Calculated properties

[Tersoff (force field)] Ge5Si (Imm2), -0.5% biaxial strain in the (001) plane: volume = 22 Å³ per atom
[PW91] wurtzite magnesium oxide (P6_3mc): volume = 12 Å³ per atom [measured: MgO (Fm-3m): volume = 9.33 Å³/atom (diffraction)]
[SevenNet-0 (machine-learned potential)] Fe2Co2Ni (R3m), -1.5% biaxial strain in the (0001) plane: volume = 11 Å³ per atom
[PBE+D3(BJ)] SiO2 (silica) (P6_222): volume = 14 Å³ per atom [measured: volume = 13.23 Å³/atom (diffraction)]
[MACE-MPA-0+D3(BJ) (machine-learned potential)] ScSb3STe5 (R3m): volume = 29 Å³ per atom
[PET-OMat-S (machine-learned potential)] InGaAlSb3 (P3m1), +0.5% biaxial strain in the (0001) plane: volume = 32 Å³ per atom
[PET-OMat-S (machine-learned potential)] TaNbWC3 (P3m1), -1% biaxial strain in the (0001) plane: volume = 11 Å³ per atom
[r2SCAN+D3(BJ)] wurtzite InP (P63mc): volume = 25 Å³ per atom [measured: InP (F-43m): volume = 25.03 Å³/atom (diffraction)]
[PBEsol] MnTe (Fm-3m) (remark: not the ground state): volume = 22 Å³ per atom [measured: MnTe (P63/mmc): volume = 24.89 Å³/atom (diffraction)]
[r2SCAN+D4] InBi (indium bismuthide) (P4/nmm) (remark: doubtful: it relaxed to a cell whose proportions differ from the given one's by over 8%): volume = 31 Å³ per atom [measured: volume = 29.88 Å³/atom (diffraction)]
[MACE-MPA-0 (machine-learned potential)] RhTi5Al6 (P4/mmm): volume = 16 Å³ per atom
[PET-OMAD-S (machine-learned potential)] cubic CuIr2S4, -3% biaxial strain in the (001) plane: volume = 16 Å³ per atom [measured: unstrained CuIr2S4 (Fd-3m): volume = 17.05 Å³/atom (295 K, diffraction)]
[CHGNet 0.3.0 (machine-learned potential)] Ga5PAs4 (R3m), +1% biaxial strain in the (0001) plane: volume = 23 Å³ per atom
[PBE] Eu3CoO4 (Pm-3m): volume = 15 Å³ per atom
[rVV10] SnGe7Se8 (Cm): volume = 26 Å³ per atom
[r2SCAN] TiTaC2 (P4/mmm): volume = 11 Å³ per atom
[PBEsol] novgorodovaite (CaCH2O3Cl), -2% biaxial strain in the (001) plane: volume = 11 Å³ per atom [measured: unstrained CaCH2O3Cl (C2/m): volume = 11.88 Å³/atom (diffraction)]
[PET-MAD-S 1.6+D3(BJ) (machine-learned potential)] AlB5Sb6 (Amm2): volume = 24 Å³ per atom
[PET-OMat-S+D3(BJ) (machine-learned potential)] WMoS2Se2 (P-6m2): volume = 19 Å³ per atom
[SevenNet-l3i5 (machine-learned potential)] Fe3Co2Ni (P4/mmm): volume = 11 Å³ per atom
[CHGNet 0.3.0 (machine-learned potential)] Li2SrSnS4 (I-42m), +1.2% uniaxial strain along [100]: volume = 23 Å³ per atom [measured: unstrained Li2SrSnS4 (I-42m): volume = 21.94 Å³/atom (296 K, diffraction)]
[r2SCAN] TiNbMoSi6 (P2), +2.25% biaxial strain in the (001) plane: volume = 14 Å³ per atom
[SevenNet-l3i5+D3(BJ) (machine-learned potential)] Na3HfF8 (Cmcm): volume = 15 Å³ per atom
[SevenNet-l3i5 (machine-learned potential)] BaAl2ZrO6 (P4/mmm): volume = 11 Å³ per atom